- Al8Ga28N36 doped with beryllium: HSE06 multiphonon capture (equal parabolas, linear coupling) plus radiative capture decimal logarithm of the coefficient of hole capture -4.17 cm³/s
- Sr in 5 nm of Ga18In18N36: VASP (PBE+U) energy level above the valence-band maximum (VBM) 0.7751 eV, electron capture barrier height 0.103 eV, log10 of the SRH recombination lifetime -8.89 s
- B4O5S (space group P21/m): r²SCAN+rVV10 formation energy -2.19 eV per atom
- SiO2 with ATO topology at 322 K and 1.6 bar, Kr containing 20% Xe, depressurized to 0.02 bar: VASP (rev-vdW-DF2) working capacity (WC) 0.491 mmol/g
- potassium nitrite (space group Imm2): r²SCAN+rVV10 formation energy -1.02 eV per atom [observed: KNO2 (rhombic): formation enthalpy = -88.39 kcal/mol (298 K)]
- C15b Laves phase CaMgNi4: r2SCAN formation energy -0.14 eV per atom
- ReSbO6 (space group R-3), start: HSE06: GW (G₀W₀@HSE06) calculated electronic band gap 3.37 eV
- SiC: 4H-SiC with 2 C and 1 O added, and 1 Si removed, in charge state −1, structure 91a68a: our DFT code (PBEsol) net change in energy since the start -15.28 eV
- GaOBr (space group Pmmn): r²SCAN+rVV10 cell volume per atom 17.5 Å³/atom
- TaWMo (space group Fmm2), (111) surface: r²SCAN+rVV10 surface energy σ 3.75 J/m^2
- ScNi3Ru3P4 (space group P-6): r2SCAN cell volume per atom 12.7 Å³/atom
- Ti2Fe3OsSi2 (space group R3m): r2SCAN bulk elastic modulus 259 GPa
- WSe2 with a MoSe2 content of 15% and niobium doping of 10^20.67 cm⁻³, for a growth temperature of 1075 °C and an anion share of 0.84: HSE06 defect energies in mass action (remark: in holes, at the solubility limit) log₁₀(doping limit/cm⁻³) 20.70
- LaCuGaGe2 (space group I4mm): LDA formation energy -0.55 eV per atom
- La3CuGaS7 (space group P63): r2SCAN elastic shear modulus 29 GPa, modulus of elasticity 75 GPa
- RaPd3 (space group P-62m): r2SCAN formation energy -0.33 eV per atom
- AlVO4 (space group Cmcm): r2SCAN cell volume per atom 10.8 Å³/atom
- (11-20)-oriented NaBaP surface (space group P-62m): r²SCAN+rVV10 (remark: may be polar) surface energy σ 0.76 J/m^2
- RaNiSi (space group Pnma): r2SCAN ρ 6.60 g/cm³, E_coh per atom 4.02 eV per atom, density of states at the Fermi energy 0.659 per eV per atom
- Cs2PdPt2S4 (space group Fmmm): r²SCAN+rVV10 cell volume per atom 26.1 Å³/atom
- CsInO2 (space group I-42d): r2SCAN cell volume per atom 21.0 Å³/atom
- TlIrS2 (space group R-3m): HSE06 calculated electronic band gap 0.52 eV
- (001)-oriented KCu4Se3 surface (space group P4/mmm): PBE surface energy σ 0.25 J/m^2
- NaYS2 (space group R-3m): HSE06 calculated minimum vertical gap between the valence and conduction bands 4.17 eV
- VO(PO4) (space group P4/n), (001) surface: HSE06, with the vacuum from r²SCAN+rVV10 ionization energy (HSE06) 9.66 eV, HSE06 electron affinity 6.01 eV
- BeInF5 (space group C2/c): r²SCAN+rVV10 effective hole mass m_h* along the direction of largest mass 11.82 m_e, separation ΔE between the top valence band and the next lower band at the hole band edge 0.13 eV, minimum energy separation to the next conduction band for states near the CBM 2.46 eV, minimum splitting between the top two valence bands near the VBM 0.04 eV, splitting between the spin-up and spin-down conduction band minima 0.00 eV, magnitude of the exchange splitting of the valence band edge 0.00 eV
- WMo7N12 (space group C2): r2SCAN total magnetic moment per atom 0.00 Bohr magnetons per atom
- LiTlO2 (space group R-3m): DD-r²SCANH with spin-orbit coupling difference between the lowest direct and fundamental band gaps (E_dir − E_g) in DD-r2SCANH 0.28 eV
- H–Si(CH2)–NH–Si(O)–PH2 dimers at −1% strain: Quantum ESPRESSO (PBE, equivalent core) Si 2p CLS (left atom) 0.90 eV, shift in 2p binding energy of the Si atom on the right 1.54 eV
- cubic CaAuBi: PBE cell volume per atom 28.2 Å³/atom [observed: volume = 26.80 Å³/atom (diffraction)]
- cubic (3C) BN layer with a thickness of 3.3 µm and a doping density of 7 × 10¹⁵ cm⁻³: Quantum ESPRESSO (PBE) V_(BR) 1290 V, field required for an electron-initiated impact ionization coefficient of 10⁴/cm 7.22 MV/cm, hole ionization threshold 6.37 eV
- orthorhombic Ba2SiO4 (space group Pnma): r2SCAN calculated minimum vertical gap between the valence and conduction bands 5.40 eV